Computed values

When Mg₃CdSeTe₃ (space group Amm2) is calculated with HSE03, the calculated minimum direct band gap is 2.015 eV and the harmonic mean of the directional hole effective masses is 0.403 m_0.
When SrAg2Se2 (space group I4/mmm) is calculated with DFT (PBEsol), the Voigt–Reuss–Hill shear modulus is 19.59 GPa, the E_VRH is 53.11 GPa, the C11 is 102.1 GPa, the C12 is 38.36 GPa and the C13 is 40.86 GPa.
We ran r2SCAN meta-GGA on TiRb₂F₆ (space group Fm3̄m) and found that its median optical transition energy E_med is 12.60 eV.
When Hf2SnS3Se3 (space group P3m1) (+3% biaxial strain in the (0001) plane) is calculated with DFT-LDA, the E_strained − E_unstrained is 16.94 meV atom⁻¹ and the mean in-plane stress (negative in compression) is 4.091 GPa.
We ran DFT (PBEsol) on Co₄RhNb (space group F4̄3m) and found that its DOS within ~0.2 eV of EF is 1.585 states/eV per atom, its spin polarization near EF is -63.13 %, its Voigt–Reuss–Hill shear modulus is 98.40 GPa, its E_VRH is 259.8 GPa, its C11 is 366.6 GPa and its C12 is 177.4 GPa.
When Ta3W4Ti (space group Pmm2) is calculated with DFT (PBEsol), the formation energy is 0.1 eV/atom.
When CaB2S4 (space group Cccm) is calculated with HSE06 hybrid DFT, the average volume per atom is 18 Å³/atom.
We ran rSCAN on BeAg2Br4 (space group I-42m) and found that its electron effective mass is 0.31 m_0.
We ran rSCAN on Tl2ZrCl4IBr (space group Cm) (remark: doubtful) and found that its harmonic mean of the directional hole effective masses is 1.298 m_0.
We ran HSE06 hybrid DFT on ordered Hg₀.₇₅Zn₀.₂₅Te (space group R3m) and found that its calculated minimum direct band gap is 0.286 eV.
We ran r2SCAN-L on B3 BeSe (+1.12% shear strain between [001] and [110]) and found that its E_strained − E_unstrained is 0.453 meV atom⁻¹ and its shear stress τ is 0.760 GPa.
When wurtzite BeS (space group P6₃mc) (at 4.5 GPa) is calculated with HSE06 hybrid DFT, the calculated minimum direct band gap is 6.291 eV.
When Mo₃Ta (space group Immm) (+1.5% shear strain between [010] and [001]) is calculated with MACE-MPA-0 (machine-learned potential), the E_strained − E_unstrained is 1.944 meV atom⁻¹ and the shear stress τ is 2.547 GPa.
We ran HISS on Fe₂KIO₆ (space group R3) and found that its lowest Γ-point phonon frequency excluding acoustic modes (imaginary reported as negative) is 96.06 cm^-1.
When Rh₂RuCuTa₈ (space group I4/mmm) is calculated with r2SCAN+SOC, the calculated E_gap is 0.0 eV.
We ran r2SCAN meta-GGA on RuNiLaSi₂ (space group I4̄m2) and found that its ρ × λ parallel to the c axis is 10.39 10⁻¹⁶ Ω m².
We ran r2SCAN meta-GGA on InZnTiHf (space group P4mm) and found that its basal-plane resistivity due to electron-phonon scattering at 300 K is 38.33 μΩ cm, its phonon-limited electrical resistivity ρc at 300 K is 112.8 μΩ cm, its dimensionless electron–phonon coupling λel-ph is 0.638 and its electronic mean free path at T = 300 K is 3.230 nm.
When rhombohedral graphite (C) (at 1 GPa) is calculated with GFN1-xTB (tight binding), the average volume per atom is 8 Å³/atom. When C (R-3m) at ambient pressure is measured, the volume is 8.74 Å³/atom (diffraction).
We ran r2SCAN meta-GGA on AgSr₂NaCl₆ (space group R3) (remark: without LO-TO splitting) and found that its highest Γ-point phonon frequency is 218 cm^-1.
When Mg₂CaSb₂ (space group P3̄m1) is calculated with DFT (PBEsol), the calculated E_gap is 0.7 eV.
We ran r2SCAN meta-GGA on Na2SrPbCl6 (space group R3) (on the lattice of Na2SrPbBr6) and found that its calculated E_gap is 4.9 eV.
When PbCuY₃S₇ (space group P6₃) is calculated with r2SCANh, the calculated minimum direct band gap is 1.489 eV.
We ran HSE06 hybrid DFT on SnGeSeTe (space group R3m) (+3% biaxial strain in the (0001) plane, other dimensions held) and found that its calculated E_gap is 0.9 eV.
When Zn6S5Te (space group Cm) is calculated with r2SCAN meta-GGA, the average volume per atom is 21 Å³/atom.
When Cd₃Mg₃Se₂Te₄ (space group P3m1) (-0.5% biaxial strain in the (0001) plane) is calculated with r2SCAN meta-GGA, the unit-cell parameter a is 4.470 Å, the lattice constant c is 22.06 Å, the density ρ is 4.693 g/cm³, the average nearest-neighbor distance ⟨dNN⟩ is 2.711 Å, the minimum first-shell coordination distance d_min of Te is 2.768 Å and the longest Te–neighbour distance in the first coordination sphere is 2.834 Å.
We ran r2SCAN+rVV10 on Rh₄Ti₃HfAs₄ (space group P4̄3m) and found that its electron effective mass is 0.62 m_0.
When SnTiHfO₆ (space group P312) (at 1.5 GPa) is calculated with PET-OMAD-S+D3(BJ) (machine-learned potential), the average volume per atom is 11 Å³/atom.
When Ga5N2As2Sb (space group R3m) (+2% biaxial strain in the (0001) plane) is calculated with DFT (PBEsol) (remark: doubtful: differences from other cells or methods may come from unequal k-meshes, smearings or other settings; without LO-TO splitting), the highest Γ-point phonon frequency is 593 cm^-1.
When Sc3In2AlN6 (space group P2/m) is calculated with r2SCAN meta-GGA, the average volume per atom is 11 Å³/atom.
We ran r2SCAN meta-GGA on ordered Sn₀.₅Si₀.₅O₂ (space group I4̄) (at 2.5 GPa) and found that its lowest Γ-point phonon frequency excluding acoustic modes (imaginary reported as negative) is 137.1 cm^-1.
When CsAuZnTe2 (space group Cmme) is calculated with r2SCAN+D3(BJ) (remark: doubtful: it includes the strain energy of another functional's geometry), the formation energy is -0.7 eV/atom.
We ran SevenNet-l3i5+D3(BJ) (machine-learned potential) on BiCaBaF (space group P4/nmm) and found that its Voigt–Reuss–Hill shear modulus is 3.63 GPa, its E_VRH is 10.45 GPa, its C11 is 29.81 GPa, its C12 is 26.38 GPa, its C13 is 28.76 GPa and its C33 is 41.43 GPa.